DFT results

Compound & Space group & Case & Method & Remark & Result & experimental value \\
\hline
ZnN$_{6}$ & C2, monoclinic & zinc-site magnesium ($\mathrm{Mg_{Zn}}$), 1-in-6 replacement & RS-DDH & - & computed width of the largest electronic gap close to E$_{F}$ 6.236 eV; computed electronic gap between occupied and empty levels 6.236 eV & - \\
Sr$_{3}$NBi & P6$_{3}$/mmc, hexagonal & - & GW (G0W0 from HSE06) & - & computed width of the largest electronic gap close to E$_{F}$ 0.589 eV; computed electronic gap between occupied and empty levels 0.589 eV & Sr3NBi (Pm-3m): band gap 0.89 eV (powder, diffuse reflectance) \\
minium (Pb$_{3}$O$_{4}$) & - & lead-site palladium ($\mathrm{Pd_{Pb}}$) (6-fold site), 1-in-12 replacement & HISS & - & computed width of the largest electronic gap close to E$_{F}$ 2.672 eV; computed electronic gap between occupied and empty levels 2.672 eV & undoped Pb3O4 (P42/mbc): band gap 2.1 eV (powder, optical) \\
ordered ZnCl$_{1.5}$Br$_{0.5}$ & Pmm2, orthorhombic & - & DFT (LDA) & - & computed width of the largest electronic gap close to E$_{F}$ 2.672 eV; computed electronic gap between occupied and empty levels 2.672 eV & - \\
B$_{5}$P$_{2}$As$_{2}$Sb & R3m, rhombohedral & neutral hydrogen interstitial defect ($\mathrm{H_{i}}$), 30-atom supercell & hybrid DFT (HSE06) & - & computed width of the largest electronic gap close to E$_{F}$ 0.207 eV; computed electronic gap between occupied and empty levels 0.000 eV & - \\
Cs2BrClF2 & I4mm & neutral Br vacancy, 30-atom cell & RS-DDH & doubtful & computed width of the largest electronic gap close to E$_{F}$ 4.661 eV & - \\
AgTlI$_{2}$ & I4/mcm, tetragonal & neutral lithium interstitial defect ($\mathrm{Li_{i}}$), 32-atom supercell & optB88-vdW & - & computed width of the largest electronic gap close to E$_{F}$ 1.708 eV; computed electronic gap between occupied and empty levels 0.000 eV & - \\
Ga$_{3}$Al$_{2}$P$_{4}$Sb & Cm, monoclinic & - & DFT (r2SCAN) & - & computed width of the largest electronic gap close to E$_{F}$ 1.113 eV; computed electronic gap between occupied and empty levels 1.113 eV & - \\